Calculated properties

- In2NP [Cm], Si_P center (site 3 of 3), 1 in every 9 substituted: MACE-MPA-0 (machine-learned potential) substitution energy E_sub 1.4 eV
- PtSr2H6 (110) surface [Cmce], thickness t = 10.3 Å: LAK theoretical band gap 2.3 eV
- BiSb3Se6 [P21/m], Br_Se center (site 4 of 6), 1 in every 24 substituted: DFT (r2SCAN) theoretical maximum bandgap in the neighbourhood of the Fermi energy 0.592 eV, theoretical HOMO-LUMO energy gap ΔEHL 0.000 eV
- chalcopyrite MgSiP2: evGW0@r2SCAN theoretical maximum bandgap in the neighbourhood of the Fermi energy 1.853 eV, theoretical HOMO-LUMO energy gap ΔEHL 1.853 eV; vs experimental value: band gap 2.34 eV (chalcopyrite, UV-vis-NIR transmittance)
- TaGe [P213]: r2SCAN+SOC (remark: doubtful: it includes the strain energy of another functional's geometry) formation enthalpy -0.3 eV/atom
- ordered Mg0.4Cd0.6Te (100) surface [Imm2], thickness t = 9.2 Å: hybrid DFT (HSE06) ionization energy 6.0 eV
- Hf4CrN4 [I4/m]: DFT (r2SCAN) N(E) within ~0.4 eV of EF 0.332 states/eV per atom, spin polarisation of the electronic states near the Fermi level -1.62 %, highest spin moment of any atom 2.142 Bohr magnetons
- NiMn5S8 [I-4m2], Cu_Mn center (4-fold site), 1 in every 10 substituted: hybrid DFT (HSE06) N(E) within ~0.4 eV of EF 0.262 states/eV per atom, spin polarisation of the electronic states near the Fermi level 97.05 %, total magnetic moment per cell 22 Bohr magnetons, highest spin moment of any atom 3.904 Bohr magnetons
- AgBa2Si, (11-20)-cut slab, roughly 9 angstroms thick, using the ordered phase's crystallographic axes: WC N(E) within ~0.2 eV of EF 0.783 states/eV per atom
- Ge4Si3C3 [Cm], neutral Ge vacancy (next to 1 C), 30-atom cell: MS2 (remark: doubtful: the moment doesn't fit the electron count, so bands are partly filled on this k-mesh) total magnetic moment per cell 0.672 Bohr magnetons, highest spin moment of any atom 0.183 Bohr magnetons
- Os6WCr [P-3m1]: MACE-MPA-0 (machine-learned potential) single-crystal elastic constant C44 187.1 GPa, maximum zone-centre vibrational frequency of the computational cell 224.9 cm⁻¹, isotropic Poisson ratio (VRH) 0.264, polycrystalline longitudinal sound velocity 5.799 km s⁻¹, transverse acoustic velocity vT in polycrystalline form 3.286 km s⁻¹, Debye temperature from elastic constants 448.8 K
- Bi2Ag2Sr [P4/nmm]: DFT (PBEsol) atomic volume 27 Å3/atom